Within r²SCAN+U, ZnSnF6 in R-3 is found to have an average volume per atom of 13.3 Å³ per atom. Experimentally, ZnSnF6 (R-3) has a volume of 13.55 Å³/atom (diffraction).